| Formula | Symmetry | System | Theory | Remark | Result | measured |
|---|---|---|---|---|---|---|
| SnO (stannous oxide) | Pmn2$_1$, orthorhombic | - | DFT-LDA | doubtful: it relaxed to a cell whose proportions differ from the given one's by over 8% | frequency of the lowest Γ-point optical mode (negative values denote imaginary frequencies) 99.48 cm⁻¹ | - |
| AuCl$_6$Zr | P$\bar{1}$, triclinic | -3% equibiaxial strain in (010), other strain components zero | r²SCAN+D3(BJ)-ATM | - | electronic DOS in a window of about ±0.2 eV centered on the Fermi energy 0.561 states/eV per atom; strain energy 12.68 meV per atom; average in-plane stress (tensile positive) -2.902 GPa | - |
| I$_6$InPbSc | P312, trigonal | - | r²SCANh | - | calculated electronic band gap 2.80 eV | - |
| hexagonal diamond silicon | - | - | vdW-DF3-opt2 | - | calculated electronic band gap 0.41 eV | band gap 1.2 eV (4-layer polytype, optical transmission) |
| Mg5CdTe2SSe3 | Pmm2 | - | DFT (PBEsol) | doubtful: the cell and its end members may not have kept one structure | ΔE$_{mix}$ vs. Pmm2 Mg$_5$CdS$_3$Se$_3$ and Pmm2 Mg$_5$CdTe$_3$Se$_3$ 14.07 meV per atom | - |
| Sc$_3$SeW$_2$ | Immm, orthorhombic | - | r2SCAN meta-GGA | - | density ρ 8.128 g/cm³; nearest-neighbor distance averaged over all atoms 2.630 angstrom; unit-cell edge length a 3.011 angstrom; length of lattice vector b 5.039 angstrom; cell length c 15.66 angstrom; mean distance d$_{avg}$ of the 6 nearest atoms from the W site 2.888 angstrom | - |
| Ni2InAuSn2 | P-4m2 | on the lattice of Cu2InAuSn2 | HSE06 hybrid DFT | - | calculated electronic band gap 0.00 eV | - |
| Ag4CuAl5 | P4/mmm | on the lattice of Ru4CuAl5 | DFT (PBEsol) | - | electronic DOS in a window of about ±0.2 eV centered on the Fermi energy 0.294 states/eV per atom | - |
| GeO$_4$Si | P1, triclinic | - | rigid-ion Morse (force field) | doubtful; without LO-TO splitting | highest-frequency Γ mode without LO–TO splitting 1077 cm⁻¹ | - |
| C$_6$Ge$_5$Pb$_3$ | Cm, monoclinic | - | DFT (PBEsol) | - | mean atomic volume 16.6 Å³/atom | - |
| Ge$_2$NiPtSi$_2$ | R$\bar{3}$m, rhombohedral | uniaxial [0001] strain of +2.4% | DFT (PBEsol) | - | electronic DOS in a window of about ±0.2 eV centered on the Fermi energy 0.350 states/eV per atom; strain energy 1.460 meV per atom; uniaxial stress (tension positive) 1.500 GPa | - |
| CaSb$_2$V | R3m, rhombohedral | - | r2SCAN meta-GGA | - | enthalpy of formation -0.51 eV per atom | - |
| ZrO2 | P42/nmc | +1% uniaxial strain along [100] | DFT (PBEsol) | - | frequency of the lowest Γ-point optical mode (negative values denote imaginary frequencies) 90.79 cm⁻¹; lattice thermal conductivity (κ$_{xx}$ + κ$_{yy}$ + κ$_{zz}$)/3 at 300 K 5.137 W/m·K; lattice thermal conductivity perpendicular to the c axis at 300 K 5.743 W/m·K; c-axis κ$_{lat}$ at 300 K 3.925 W/m·K; average lattice thermal conductivity of the isotopically pure crystal at 300 K 5.154 W/m·K | unstrained ZrO2 (tetragonal, P42/nmc): thermal conductivity 2.5 W/(m K) (ceramic, 293 K, Y2O3-stabilised (Y-TZP)) |
| C$_2$NbTi | P4/mmm, tetragonal | constrained to the ZrTiC$_2$ lattice | WC | - | electronic DOS in a window of about ±0.2 eV centered on the Fermi energy 0.359 states/eV per atom; mean Fermi speed 5.807 10⁵ m/s | - |
| CaInLiSc | F$\bar{4}$3m, cubic | constrained to the CaMgScIn lattice | SOGGA | without LO-TO splitting | highest-frequency Γ mode without LO–TO splitting 281 cm⁻¹ | - |
| MoS$_5$Se$_3$W$_3$ | P3m1, trigonal | - | HSE06+D3(BJ) | - | enthalpy of formation -0.88 eV per atom | - |
| Al$_4$FeNi$_3$ | P4/mmm, tetragonal | +2.4% isotropic strain within the (100) plane | HSE06 hybrid DFT | - | calculated electronic band gap 0.00 eV | - |
| SrSc2O4 | Fd-3m | - | r2SCAN meta-GGA | - | static ε$_r$ 19.4 | - |
| AuFK$_2$ | R$\bar{3}$m, rhombohedral | - | vdW-DF2 | - | mean atomic volume 28.3 Å³/atom | - |
| Cu$_3$In$_2$Ti | P4/mmm, tetragonal | - | HSE12s | - | electronic DOS in a window of about ±0.2 eV centered on the Fermi energy 0.258 states/eV per atom; spin polarization near E$_F$ 6.33 %; max. atomic spin moment m$_s$ 0.824 Bohr magnetons | - |
| Ge$_3$Si$_3$Sn$_4$ | R3m, rhombohedral | - | rev-vdW-DF2 | - | mean atomic volume 27.8 Å³/atom | - |
| Al$_2$NP | Pmc2$_1$, orthorhombic | - | WC | - | enthalpy of formation -0.86 eV per atom | - |
| AlBaGa$_2$Zn | I$\bar{4}$m2, tetragonal | uniaxial [001] strain of +1% | HSE03+SOC | - | electronic DOS in a window of about ±0.2 eV centered on the Fermi energy 0.284 states/eV per atom; strain energy 0.529 meV per atom; uniaxial stress (tension positive) 0.708 GPa | - |
| Ba2Co2Zn | R-3m | - | HSEsol | - | mean atomic volume 30.5 Å³/atom | - |